In the lab, Li9NS3 (Pm-3m) shows a = 5.515 Å. When Li9NS3 (Pm-3m) is calculated with DFT-HSE06, the lattice constant a is 5.462 Å, the density is 1.759 g/cm³ and the mean distance to the nearest neighbour is 2.198 Å.
When ordered CdSe0.8Te0.2 (I4/mmm) (on the lattice of Sn5Se4Te) is calculated with WC, the density of states within about 0.2 eV of the Fermi level is 0.464 states/eV per atom.
When CaNi3Si2 (calcium nickel silicide) (P6/mmm) is calculated with PET-OMat-S (machine-learned potential), the formation energy is -0.61 eV/atom.
We ran DFT (LDA) on intermetallic Ta3Mn5Co3Zn (P3m1) and found that its net magnetic moment is 0.00 μB/atom.
When Cr4IrCoSi2 (P-4m2) is calculated with SevenNet-l3i5 (machine-learned potential), the volume is 11.9 Å³/atom.
When intermetallic HfTiRu3 (P4mm) is calculated with SCAN+rVV10, the density of states within about 0.2 eV of the Fermi level is 1.015 states/eV per atom.
We ran DFT-HSE06 on Mg5TeSe4 (Immm) (+2% biaxial strain in the (100) plane) and found that its computed band gap is 1.39 eV.
We ran DFT-HSE06 on Ni2AuZn (I4/mmm) and found that its computed band gap is 0.00 eV.